Computed values

With r²SCAN0, we obtain for BiInO3 (Pna21) (+1% biaxial strain in the (010) plane) a calculated smallest direct gap of 5.418 eV.
Calculations on InGaAl2P4 (P-42m) (+2.4% uniaxial strain along [001], other dimensions held) with DFT-HSE06 yield a calculated smallest direct gap of 2.257 eV, an energy relative to the unstrained cell of 5.433 meV/atom and a uniaxial stress, positive in tension of 2.988 GPa.
Calculations on B5N2P2As (I-4m2) (at 5 GPa) with DFT-PBEsol (remark: doubtful: the gap is so narrow that the bands may be crossed or inverted) yield a calculated smallest direct gap of 0.029 eV.
Calculations on hexagonal diamond Si (P6_3/mmc) (-1.5% biaxial strain in the (10-10) plane) with GW (G₀W₀@r²SCAN) yield a calculated smallest direct gap of 1.608 eV. As measured, unstrained Si (Fd-3m) has a smallest direct gap of 3.4 eV (298 K, at Γ).
With AK13, we obtain for cinnabar CdTe (P3_121) a calculated smallest direct gap of 1.228 eV. In experiments on CdTe (zincblende, F-43m), the band gap is 1.43 eV (298 K).
Calculations on wurtzite GaAs (P6_3mc) (+3% biaxial strain in the (11-20) plane) with TPSSh yield a calculated smallest direct gap of 0.555 eV, an energy relative to the unstrained cell of 18.11 meV/atom and a mean in-plane stress, positive in tension of 4.200 GPa. As measured, unstrained GaAs (zincblende, F-43m) has a band gap of 1.42 eV (300 K, spectroscopic ellipsometry).
With DD-r²SCANH, we obtain for InGa2AlP4 (P-42m) a calculated smallest direct gap of 2.276 eV.
Calculations on Cs4TlBr5 (I4) (+1% biaxial strain in the (001) plane) with DFT (LDA) yield a calculated smallest direct gap of 3.749 eV.
Calculations on AgGaSe2 (P-4m2) with evGW0@r²SCAN yield a calculated smallest direct gap of 0.890 eV. When AgGaSe2 (I-42d) is measured, the band gap is 1.7 eV (optical absorption edge).
With DFT-HSE06, we obtain for delafossite CuAlO2 (R-3m) (+1% biaxial strain in the (10-10) plane) a calculated smallest direct gap of 4.009 eV.
With DFT-HSE06, we obtain for Rb2CsIrCl6 (I4/m) a calculated smallest direct gap of 3.788 eV.
With DFT-HSE06, we obtain for ordered ZnS0.75Te0.25 (R3m) a calculated smallest direct gap of 1.156 eV.